Calculated properties

Task: estimate the DFT-r2SCAN result for antifluorite lithium selenide [#225].
Answer: B/G 1.24, vl 5.05 km/s, shear-wave speed cs 3.15 km/s, mean sound speed 3.47 km/s, θ_Debye 395 K and κ_min 0.92 W m⁻¹ K⁻¹

Q: What does DFT-r2SCAN give for Sr3Al2O5Cl2 [P212121]?
A: The B/G is 2.24, the vl is 6.09 km/s, the shear-wave speed cs is 3.22 km/s, the mean sound speed is 3.60 km/s, the θ_Debye is 414 K and the κ_min is 1.0 W m⁻¹ K⁻¹.

Q: What does DFT-r2SCAN give for TaRuRhO6 [#102]?
A: The B/G is 2.62, the vl is 6.95 km/s, the shear-wave speed cs is 3.50 km/s, the mean sound speed is 3.92 km/s, the θ_Debye is 525 K and the κ_min is 1.6 W m⁻¹ K⁻¹.

Task: estimate the r²SCAN+rVV10 result for silver indium selenide (AgInSe2) [#160].
Answer: B/G 5.98, vl 3.29 km/s, shear-wave speed cs 1.22 km/s, mean sound speed 1.38 km/s, θ_Debye 136 K and κ_min 0.35 W m⁻¹ K⁻¹
Experiment gives AgInSe2 (I-42d) a transverse speed of sound of 1.51 km/s (by ultrasonic resonance interference, on a polycrystal) and a mean speed of sound of 1.707 km/s (polycrystal). Experiment gives AgInSe2 (chalcopyrite, I-42d) a Debye temperature of 138 K (single crystal). Experiment gives AgInSe2 (tetragonal chalcopyrite, I-42d) a longitudinal speed of sound of 3.296 km/s (ceramic, ultrasonic resonance interference).

Task: estimate the DFT-r2SCAN result for Mg2AsN3 [#36].
Answer: B/G 1.83, vl 7.99 km/s, shear-wave speed cs 4.50 km/s, mean sound speed 5.00 km/s, θ_Debye 651 K and κ_min 1.8 W m⁻¹ K⁻¹

Q: What does DFT-r2SCAN give for Sn2GaCoTe [#123] (remark: metallic, and in good metals electrons carry most of the heat)?
A: The B/G is 1.89, the vl is 4.24 km/s, the shear-wave speed cs is 2.36 km/s, the mean sound speed is 2.63 km/s, the θ_Debye is 275 K and the κ_min is 0.62 W m⁻¹ K⁻¹.

Q: What does DFT-r2SCAN give for Y3Co2In [P4/mmm] (remark: metallic, and in good metals electrons carry most of the heat)?
A: The B/G is 1.56, the vl is 4.53 km/s, the shear-wave speed cs is 2.66 km/s, the mean sound speed is 2.95 km/s, the θ_Debye is 314 K and the κ_min is 0.70 W m⁻¹ K⁻¹.

Task: estimate the r²SCAN+rVV10 result for Ag2Sr2SbP [#187].
Answer: B/G 1.63, vl 4.15 km/s, shear-wave speed cs 2.41 km/s, mean sound speed 2.67 km/s, θ_Debye 270 K and κ_min 0.57 W m⁻¹ K⁻¹

Q: What does DFT-r2SCAN give for Sn4Pd2La3 [#12] (remark: metallic, and in good metals electrons carry most of the heat)?
A: The B/G is 2.34, the vl is 3.89 km/s, the shear-wave speed cs is 2.03 km/s, the mean sound speed is 2.27 km/s, the θ_Debye is 226 K and the κ_min is 0.50 W m⁻¹ K⁻¹.

Task: estimate the DFT-r2SCAN result for Zn3Cu8Ni [#6] (remark: metallic, and in good metals electrons carry most of the heat).
Answer: B/G 2.86, vl 4.99 km/s, shear-wave speed cs 2.43 km/s, mean sound speed 2.73 km/s, θ_Debye 357 K and κ_min 1.1 W m⁻¹ K⁻¹

Task: estimate the DFT-r2SCAN result for Mg4La3Ge4 [#71] (remark: metallic, and in good metals electrons carry most of the heat).
Answer: B/G 1.56, vl 4.73 km/s, shear-wave speed cs 2.78 km/s, mean sound speed 3.08 km/s, θ_Debye 318 K and κ_min 0.69 W m⁻¹ K⁻¹

Q: What does DFT-r2SCAN give for SrAgF4 [I41/a]?
A: The B/G is 2.63, the vl is 4.01 km/s, the shear-wave speed cs is 2.01 km/s, the mean sound speed is 2.26 km/s, the θ_Debye is 273 K and the κ_min is 0.74 W m⁻¹ K⁻¹.